r2SCAN+rVV10 predicts that Hf$_4$TiS$_5$Se$_5$ in P3m1 (+2% equibiaxial strain in (0001), other strain components zero) has a calculated direct band gap of 0.363 eV.
hybrid DFT (HSE06) predicts that Fe$_4$AlSi$_3$ in P4/mmm (-2.4% isotropic strain within the (100) plane) has a calculated energy gap of 0.0 eV.
optB88-vdW predicts that Na$_2$CdZnF$_6$ in Fm$\bar{3}$m has a ΔH$_f$ of -2.6 eV/atom.
DFT (r2SCAN) predicts that KNbO3 in Pm-3m (+3% uniaxial strain along [001], other dimensions held) has an E$_{onset}$ (α = 10 μm⁻¹) of 2.708 eV, a reflectance (589 nm) of 21.00 %, a refractive index n (λ = 589 nm) of 2.692, an imaginary refractive index (589 nm) of 0.000 and a refractive index n (λ = 193 nm) of 1.532. In experiments on unstrained KNbO3 (Amm2), the refractive index is 2.2 (single crystal, at 633 nm).
hybrid DFT (HSE06) gives NaBeSb in P4/nmm a volume per atom of 21 A^3/atom. Experiment gives NaBeSb (P63/mmc) a volume of 23.10 Å³/atom (diffraction).
hybrid DFT (HSE06) predicts that Nb2SSeTe2 in P3m1 (P3m1 order with 10% unlike pairs) (remark: doubtful: it includes the strain energy of another functional's geometry) has a ΔH$_f$ of -0.8 eV/atom.
N12-SX predicts that Pb$_2$CdSn$_3$S$_6$ in C2/m has a calculated energy gap of 0.9 eV.
PET-MAD-S 1.6 (machine-learned potential) predicts that B$_2$SbAs in Cm (Cm-ordered, unlike-pair fraction 56%) has a ΔH$_f$ of 0.2 eV/atom.
revTPSS gives Ag3P in Pm-3m a CBM effective mass of 0.28 m_e.
PET-OMAD-S (machine-learned potential) gives BaAg2Ga3 in P6/mmm a lowest q = 0 optical phonon frequency ν$_{opt}$ (minus sign if imaginary) of 55.29 cm^-1.
hybrid DFT (HSE06) predicts that La$_2$FeIr$_4$Sn$_3$ in P$\bar{4}$m2 (at the lattice parameters of La$_2$FeIr$_4$Ge$_3$) has a calculated energy gap of 0.0 eV.
SCAN+rVV10 predicts that ordered Al$_{0.5}$In$_{0.5}$S in R$\bar{3}$m has a volume per atom of 20 A^3/atom.
DFT (PBEsol) predicts that NaAu$_3$ZrTe$_4$ in Imm2 (remark: doubtful) has a directional harmonic mean hole mass ⟨1/m$_h$*⟩⁻¹ of 0.294 m_e.
PBEsol+SOC gives BaCoC$_2$O$_6$ in R$\bar{3}$m (opposite spins on successive (10$\bar{1}$0) layers) a magnetization M of 0.0 μ_B/atom.
MS2 predicts that Cr5Ir in P4/mmm (remark: doubtful: it includes the strain energy of another functional's geometry) has a ΔH$_f$ of 0.3 eV/atom.
hybrid DFT (HSE06) gives K2NiPbO4 in P2/m (spins alternating (010) planes) a largest on-site spin moment of 1.750 μ_B.
DFT (PBEsol) predicts that Au$_2$CuBiO$_4$ in P1 has a density ρ of 9.536 g/cc, a ⟨d$_{NN}$⟩ of 1.937 Å, a lattice parameter a of 4.393 Å, a b of 5.761 Å, a lattice parameter c of 6.000 Å and a mean bond length between the Bi site and its 4 nearest neighbours of 2.288 Å.
BEEF-vdW gives NbCrN in P4/nmm a calculated energy gap of 0.0 eV.
RPA@PBEsol gives FeCoAl in P6$_3$/mmc (remark: doubtful: it includes the strain energy of another functional's geometry) a ΔH$_f$ of -0.2 eV/atom.
PET-OMat-S (machine-learned potential) gives Sc2In2SbTe3 in Imm2 a ΔH$_f$ of -0.7 eV/atom.
PET-OMat-S (machine-learned potential) gives AgGaO$_2$ in Pna2$_1$ (+1% isotropic strain within the (100) plane) a volume per atom of 14 A^3/atom. In experiments on unstrained AgGaO2 (Pna21), the volume is 13.59 Å³/atom (293 K, diffraction).
PET-MAD-S 1.6 (machine-learned potential) gives ZrRh$_4$Ga$_3$ in R$\bar{3}$m (+2% isotropic strain within the (0001) plane) a volume per atom of 15 A^3/atom.
HSE06+D3(BJ) gives C$_{12}$H$_{24}$N$_2$S$_2$ in P$\bar{1}$ a calculated direct band gap of 3.170 eV.
DFT (PBEsol) gives ordered InAs$_{0.25}$Sb$_{0.75}$ in Pc a volume per atom of 33 A^3/atom.